Simulation summary

formula & space group & system & theory & remark & result & expt. \\
\hline
TaMoSe$_{4}$ & P$\bar{6}$m2 & - & BEEF-vdW & - & minimum optical phonon frequency ω$_{min}$ at the Γ point (imaginary modes negative) 11.15 cm⁻¹ & - \\
KAsF6 & R-3 & +3% uniaxial strain along [0001], other dimensions held & DFT-r2SCAN & without LO-TO splitting & highest optical phonon frequency at Γ 676 cm⁻¹ & unstrained KAsF6 (R-3): highest zone-centre phonon = 703 cm⁻¹ (powder, infrared absorption) \\
Cu3Ga & Pm-3m & - & PET-MAD-S 1.6 (machine-learned potential) & - & volume 12.1 Å³ per atom & - \\
NbO & Pm$\bar{3}$m & at 2.5 GPa & DFT-r2SCAN & - & average DOS within approximately ±0.2 eV of the Fermi level 0.337 states/eV per atom; intraband plasma frequency ω$_{p}$ (isotropic average) 5.407 eV; direction-averaged resistivity scaling figure of merit (ρ$_{0λ}$) 11.18 10⁻¹⁶ Ω m² & - \\
ZrTaAlC & Cm & - & PET-MAD-S 1.6 (machine-learned potential) & - & bulk elastic modulus 139 GPa & - \\
TaVCSe$_{2}$ & P3m1 & -0.75% biaxial strain in the (11-20) plane & vdW-DF-C09 & - & volume 15.7 Å³ per atom & - \\
NaLi2BiI6 & R3 & - & WC & without LO-TO splitting & highest optical phonon frequency at Γ 254 cm⁻¹ & - \\
SrCaSSe & R3m & - & optB88-vdW & - & volume 26.7 Å³ per atom & - \\